alpha-GeSe (space group #62), 2D form, 3-layer stack | PBEsol | VBM depth below vacuum 4.6 eV [lab value: GeSe (orthorhombic layered, Pnma): ionisation energy 5.48 eV (XPS)]
InGa5Te6 (space group #8), 2D form, 1 monolayer | HSE06 | VBM depth below vacuum 5.4 eV
(110)-oriented chalcopyrite CuInSe2 surface (space group #122), 4.2 Å thick | PBEsol | VBM depth below vacuum 5.3 eV [lab value: CuInSe2 (I-42d): ionisation energy 5.65 eV (single crystal, (011) face, photoelectron spectroscopy)]
(010)-oriented Si2GeN4 surface (space group #11), 7.4 Å thick | PBEsol | VBM depth below vacuum 5.6 eV
hexagonal GaTe, 2D form, 3-layer stack | PBE+D3(BJ) | VBM depth below vacuum 4.7 eV [lab value: GaTe (C2/m): ionisation energy 4.95 eV]
ordered In0.5Ga0.5Se (space group #164), 2D form, 1 monolayer | LDA (remark: doubtful) | VBM depth below vacuum 6.1 eV
(110)-oriented AlN surface (space group #225), 12.9 Å thick | PBE0@PBE | VBM depth below vacuum 5.9 eV [lab value: AlN (P63mc): ionisation energy 9.5 eV (air-exposed epitaxial film, unchanged after sputter and anneal, synchrotron ARUPS)]
CdI2-type HfSe2, 2D form, 4-layer stack | LDA | VBM depth below vacuum 5.6 eV